Calculated properties

Crystal, Space group, lab value, Method, Result
SrZnF4, I4_1/amd, -, r2SCAN, calculated direct band gap 5.63 eV
La3SbS3, R3c, -, HSE06, calculated direct band gap 0.97 eV
MgSO3, R-3, -, HSE06+D3, calculated direct band gap 6.55 eV; ρ_calc 2.90 g/cm^3; formation energy ΔE_cp relative to the most competing phases 179 meV per atom
Th3O4NF, P3m1, -, HSE06, calculated direct band gap 4.43 eV; ρ_calc 9.90 g/cm^3; formation energy ΔE_cp relative to the most competing phases 29 meV per atom
YTaON2, Cc, "YTaON2 (alloy, Pnma): band gap 2.1 eV (diffuse reflectance)", HSE06, calculated direct band gap 3.36 eV; ρ_calc 8.28 g/cm^3
Si2Se3F2, Pmn21, -, r²SCAN+rVV10, calculated direct band gap 3.28 eV
GaAl3P2Se2, R3m, -, HSE06, calculated direct band gap 2.08 eV
LaInS2, R-3m, -, HSE06, calculated direct band gap 2.57 eV